{"formula": "Ca5CdPb3", "sg": "P6_3/mcm", "xc": "r²SCAN", "magnetic moment [μ_B/atom]": 0.00}
{"formula": "FeCo3H", "sg": "I4mm", "xc": "r²SCAN", "crystallographic density Dx [g/cm3]": 8.44, "energy above the convex hull of competing phases [meV per atom]": 136, "crystal binding energy relative to isolated atoms [eV atom⁻¹]": 4.19, "DOS(EF) [per eV per atom]": 0.67}
{"formula": "CsBiP2S6", "sg": "P-1", "xc": "r²SCAN+rVV10", "crystallographic density Dx [g/cm3]": 3.68, "energy above the convex hull of competing phases [meV per atom]": 13, "crystal binding energy relative to isolated atoms [eV atom⁻¹]": 3.53}
{"formula": "KNi4Se3", "sg": "P4/mmm", "xc": "r²SCAN", "formation energy from the elements [eV atom⁻¹]": -0.42}
{"formula": "Mn3GeB", "sg": "Pm-3m", "xc": "r²SCAN", "formation energy from the elements [eV atom⁻¹]": -0.08}
{"formula": "BaScCo4P4", "sg": "P4/mmm", "xc": "r²SCAN", "formation energy from the elements [eV atom⁻¹]": -0.90}
{"formula": "Rb2InAlH4", "sg": "Pmma", "xc": "r²SCAN", "magnetic moment [μ_B/atom]": 0.00}
{"formula": "orthorhombic InS", "sg": "Pnnm", "xc": "r²SCAN+rVV10", "modulus of rigidity (G) [GPa]": 22, "Young's modulus E [GPa]": 54}
{"formula": "güggenite (Cu2MgO3)", "xc": "r²SCAN", "maximum spin polarization of the current over all directions [%]": 0.0, "maximum altermagnetic splitting ΔE_max [eV]": 0.00, "mean altermagnetic band splitting [eV]": 0.000, "energy gain of the most stable altermagnetic configuration over the lowest non-altermagnetic one [meV per magnetic atom]": -115.9}
{"formula": "ScTiFeSi2", "sg": "C2/m", "xc": "r²SCAN", "cell volume per atom [Å3/atom]": 15.1}
{"formula": "1T-LiTiSe2", "xc": "r²SCAN", "modulus of rigidity (G) [GPa]": 39, "Young's modulus E [GPa]": 95}
{"formula": "CoRuP", "sg": "Pnma", "xc": "r²SCAN", "formation energy from the elements [eV atom⁻¹]": -0.35}
{"formula": "RbSnBSe3", "sg": "Cm", "xc": "r²SCAN+rVV10", "crystallographic density Dx [g/cm3]": 4.00, "energy above the convex hull of competing phases [meV per atom]": 139, "crystal binding energy relative to isolated atoms [eV atom⁻¹]": 3.70}
{"formula": "Sc5Pt3C", "sg": "P6_3/mcm", "xc": "r²SCAN", "crystallographic density Dx [g/cm3]": 8.65, "energy above the convex hull of competing phases [meV per atom]": 19, "crystal binding energy relative to isolated atoms [eV atom⁻¹]": 6.04, "DOS(EF) [per eV per atom]": 0.57}
{"formula": "half-Heusler ThNiSn", "xc": "HSE", "calculated lowest direct bandgap [eV]": 0.61}
{"formula": "AgInW2O8", "sg": "P2/c", "xc": "HSE", "calculated E_gap [eV]": 3.83, "experiment": "AgInW2O8 (P2/c): band gap 3.12 eV (nanostructure, UV-vis diffuse reflectance)"}
{"formula": "TlInS2", "sg": "R-3m", "xc": "rev-vdW-DF2", "cell volume per atom [Å3/atom]": 24.2, "experiment": "volume 23.39 Å³/atom (diffraction)"}
{"formula": "TcCuAl2", "sg": "Fm-3m", "xc": "r²SCAN", "formation energy from the elements [eV atom⁻¹]": -0.30}
{"formula": "Na2PtC2", "sg": "P-3m1", "xc": "r²SCAN", "crystallographic density Dx [g/cm3]": 4.87, "energy above the convex hull of competing phases [meV per atom]": -6, "crystal binding energy relative to isolated atoms [eV atom⁻¹]": 4.75}
{"formula": "VCl2", "sg": "Pnnm", "xc": "r²SCAN+U+rVV10", "magnetic moment [μ_B/atom]": 0.00}
{"formula": "Rb2GeO3", "sg": "C2/c", "xc": "r²SCAN+U", "formation energy from the elements [eV atom⁻¹]": -1.93}
{"formula": "MnZrO3", "sg": "R3c", "xc": "r²SCAN+U", "crystallographic density Dx [g/cm3]": 5.28, "energy above the convex hull of competing phases [meV per atom]": 28}
{"formula": "Pb2ZnTiO5", "sg": "P4mm", "xc": "vdW-DF-cx", "magnetic moment [μ_B/atom]": 0.00}
{"formula": "ordered YAs0.25P0.75", "sg": "C2/m", "xc": "r²SCAN", "cell volume per atom [Å3/atom]": 23.4}
{"formula": "β-MgCl2", "sg": "P-3m1", "xc": "vdW-DF-cx", "magnetic moment [μ_B/atom]": 0.00}
{"formula": "BaSrO2", "sg": "P-6m2", "xc": "HSEsol", "calculated lowest direct bandgap [eV]": 4.22, "crystallographic density Dx [g/cm3]": 5.93, "energy above the convex hull of competing phases [meV per atom]": 68}
{"formula": "Sc2Fe", "sg": "P-1", "xc": "r²SCAN", "remark": "the magnetic order is undecided", "maximum magnetic moment on an individual atom [μ_B]": 2.31, "saturation magnetic polarisation Js [T]": 0.00, "abs(P(EF)) [%]": 0.0, "energetic preference for ferromagnetism over the lowest-lying alternative ordering [meV per magnetic atom]": -3.9}
{"formula": "NbMnP", "sg": "Pnma", "case": "no spin", "xc": "GGA-PBE", "compression modulus [GPa]": 245}
{"formula": "CaPdPb", "sg": "Pnma", "xc": "r²SCAN", "compression modulus [GPa]": 65}
{"formula": "Sb2O2(SO4)", "sg": "C2", "xc": "GGA-PBE", "cell volume per atom [Å3/atom]": 17.8}
{"formula": "YIrGe", "sg": "P6_3/mmc", "xc": "GGA-PBE", "cell volume per atom [Å3/atom]": 19.6}
{"formula": "Os2TiSn", "sg": "Fm-3m", "xc": "r²SCAN", "formation energy from the elements [eV atom⁻¹]": -0.31}